Simulation summary

Bi3 Cs1 Se5 (Pnma); PBE; a-axis lattice constant 23.232 angstrom; c lattice constant 12.584 angstrom; vs measured: a = 22.74, b = 4.171, c = 12.472 Å (293 K, diffraction, on the paper's own axes)
pyrochlore Y2Ti2O7 (Fd-3m); r²SCAN+D3; maximum Gamma-point phonon wavenumber with the LO-TO correction 793 cm^-1
Al2 Y1 (Fd-3m); PBEsol; bulk modulus K 85 GPa; vs measured: bulk modulus = 80 GPa
pyrite-type NiS2 (Pa-3); PBEsol; modulus of elasticity in shear (isotropic) 49.2 GPa; isotropic Young's modulus 130 GPa; orientation-averaged Poisson's ratio 0.321; c11 172 GPa; c12 96.3 GPa; c13 96.3 GPa
Ag1 Ga1 Te2 (I-42d); B3LYP; a-axis lattice constant 6.504 angstrom; c lattice constant 12.371 angstrom; vs measured: a = 6.301, c = 11.96 Å (chalcopyrite, 298 K)
Cs1 O6 Sc1 Se2 (Pnma); PBEsol; volume per atom 17.2 A^3/atom; vs measured: volume = 17.12 Å³/atom (298 K, diffraction)
Ba1 Hg1 Se2 (Pmc21), lattice parameters and atomic positions from r2SCAN+rVV10; r²SCAN0; calculated E_g^dir 2.39 eV; vs measured: band gap = 1.56 eV (optical diffuse reflectance spectroscopy)
c-Si; rev-vdW-DF2; c33 153 GPa; c44 75.2 GPa; c66 75.2 GPa; vs measured: C33 = 166.1 GPa (single crystal, sample axes, axes 1 and 2 not cube axes, laser ultrasonics group velocity), C44 = 79.6 GPa (cubic, single crystal, 298 K)
B1 Co2 (I4/mcm); rev-vdW-DF2; magnetic moment per atom 0.64 Bohr magnetons per atom; vs measured: saturation moment per atom = 0.507 μB (Al2Cu type, bulk magnetic measurements)
Co1 P3 (Im-3), using the r²SCAN-relaxed structure; HISS; calculated electronic band gap 0.44 eV; vs measured: band gap = 0.43 eV (skutterudite, 298 K)
siderite (FeCO3) (R-3c); PBE, under hydrostatic pressure; bulk modulus K 103 GPa; vs measured: bulk modulus = 117 GPa (siderite, 300 K)
orthorhombic Cd2SnO4; BEEF-vdW; formation enthalpy -1.34 eV/atom
andradite (Ca3Fe2Si3O12); LAK (remark: in its own antiferromagnetic order); magnetic moment per atom 0.00 Bohr magnetons per atom
Ni3 Sn4 (C2/m); LDA; modulus of elasticity in shear (isotropic) 58.5 GPa; isotropic Young's modulus 152 GPa; orientation-averaged Poisson's ratio 0.298; c11 218 GPa; c12 83.7 GPa; c13 78.8 GPa; vs measured: shear modulus = 50 GPa (293 K, from Young's modulus and Poisson's ratio measured in compression), Young's modulus = 118.4 GPa (polycrystal, ultrasonic pulse-echo), Poisson's ratio = 0.33 (monoclinic)
sapphire (Al2O3); r²SCAN; modulus of elasticity in shear (isotropic) 165 GPa; isotropic Young's modulus 407 GPa; orientation-averaged Poisson's ratio 0.235; c11 500 GPa; c12 163 GPa; c13 120 GPa; vs measured: shear modulus = 150 GPa (cutting-tool ceramic), Young's modulus = 400 GPa (corundum, ceramic, sintered), Poisson's ratio = 0.27 (hexagonal, single crystal), C11 = 496.8 GPa (sapphire, single crystal, 293 K, synthetic, ultrasonic), C12 = 163 GPa (corundum, single crystal, adiabatic), C13 = 116 GPa (trigonal (rhombohedral), single crystal)
rutile-type ZnF2; optB88-vdW; bulk modulus K 107 GPa; vs measured: bulk modulus = 105.2 GPa (adiabatic)
C1 Re2 (P63/mmc); HSE06; bulk modulus K 450 GPa; vs measured: bulk modulus = 375 GPa (single crystal, single-crystal XRD under compression)
cubic Laves phase LaAl2 (Fd-3m); PBE+D3; bulk modulus K 72 GPa; vs measured: bulk modulus = 69 GPa
As1 Se2 Tl1 (P21/c); revTPSS; a-axis lattice constant 6.309 angstrom; b lattice parameter 23.470 angstrom; c lattice constant 12.192 angstrom; β angle 105.19 °
Heusler Co2TiAl (Fm-3m); optB86b-vdW; spin magnetic moment μ_S on the cobalt atom 0.60 μ_B; vs measured: ordered moment = 0.35 μB (for Co)
ZB GaAs; vdW-DF3-opt2; sound velocity, longitudinal 4.80 km s⁻¹; transverse speed of sound 2.83 km s⁻¹; Θ_D 324 K; vs measured: longitudinal speed of sound = 5.24 km/s, transverse speed of sound = 3.35 km/s (single crystal, 300 K, piezoelectrically active shear mode), Debye temperature = 344 K (cubic)
Heusler LiPd2Ge (Fm-3m); r²SCANh; Θ_D 306 K; vs measured: Debye temperature = 244 K (from the heat capacity's T³ term, on a polycrystal)
Y2Fe14B (P42/mnm); PBE; formation enthalpy -0.11 eV/atom
Ti2SnC MAX phase (P63/mmc); vdW-DF2; formation enthalpy -0.54 eV/atom
orthorhombic LuFeO3; HSE06; calculated E_g^dir 3.70 eV; vs measured: optical gap = 2.06 eV (orthorhombic perovskite, powder, UV-visible absorbance)
RuSe2 (Pa-3), on the r2SCAN structure; HSE06; calculated E_g^dir 1.40 eV
kagome-staircase Ni3V2O8; rVV10; formation enthalpy -1.80 eV/atom
In2 O16 Rb2 Te6 (P-1); r²SCAN; volume per atom 17.7 A^3/atom; vs measured: volume = 17.27 Å³/atom (298 K, diffraction)
Ce1 N1 (Fm-3m); r²SCAN+D3; volume per atom 16.2 A^3/atom; vs measured: volume = 15.73 Å³/atom (diffraction)
B6P (R-3m); BEEF-vdW; sound velocity, longitudinal 13.3 km s⁻¹; transverse speed of sound 8.65 km s⁻¹; Θ_D 1368 K; vs measured: Debye temperature = 1160 K (boron carbide type, from elastic constants, sound velocities)
spinel CuRh2S4 (Fd-3m); revPBE+D3; sound velocity, longitudinal 5.44 km s⁻¹; transverse speed of sound 2.37 km s⁻¹; Θ_D 314 K
NASICON-type RbTi2(PO4)3; vdW-DF3-opt2; bulk modulus K 118 GPa; vs measured: bulk modulus = 104 GPa (R-3c, single crystal, high-pressure single-crystal XRD)